Cd3STe2 [P3m1], Ag_Cd center (next to 1 S and 3 Te), Ag doping level: 8.33% by DFT (LDA) (remark: doubtful: the moment doesn't fit the electron count, so bands are partly filled on this k-mesh) -> calculated energy of the lowest unoccupied state relative to the highest occupied state 0.000 eV
Ti2VMoC4 [R3m], Hf_Ti center (site 1 of 2), 1 of 8 replaced by vdW-DF3-opt2 (remark: doubtful: the cells may differ in a second way, such as a distortion that only some of them made, so their differences needn't come from the stated change) -> average DOS within approximately ±0.4 eV of the Fermi level 0.371 states/eV per atom
Pb3Hg3SeTe2S3 [Cm] by PET-OMAD-S (machine-learned potential) -> aggregate shear-wave velocity VS 0.887 km s⁻¹, ΘD (elastic) 96.46 K
Mg3Ag4Al [R-3m], Cd_Al center, 1 of 4 replaced by DFT (r2SCAN) -> energy of substitution 0.0 eV
Zr6CoIn2 [P-62m], Mg_In center, Mg doping level: 16.7% by hybrid DFT (HSE06) -> average DOS within approximately ±0.4 eV of the Fermi level 0.796 states/eV per atom
Ti2TaW2Mo4 [C2/m], (001) facet, 20.1-Å-thick slab by r²SCAN+SOC -> E_vac − EF 4.6 eV
Co [P6/mmm] by DFT (LDA) -> average DOS within approximately ±0.2 eV of the Fermi level 0.854 states/eV per atom, ⟨vF⟩ 3.079 10⁵ m/s, spin polarization near the Fermi level -44.03 %, largest single-site spin moment (m_max) 1.585 μ_B; vs lab value: Co (phase not stated): ordered moment 1.71 μB (for Co, spin moment, 3d plus 4s, neutron diffraction)
CrMn2SbO6 [P21/c] by HISS (remark: not the ground state) -> calculated largest energy gap near the Fermi level 4.310 eV, calculated energy of the lowest unoccupied state relative to the highest occupied state 4.310 eV, largest single-site spin moment (m_max) 4.433 μ_B; vs lab value: ordered moment 4.8 μB (for Mn, 2 K, neutron powder diffraction)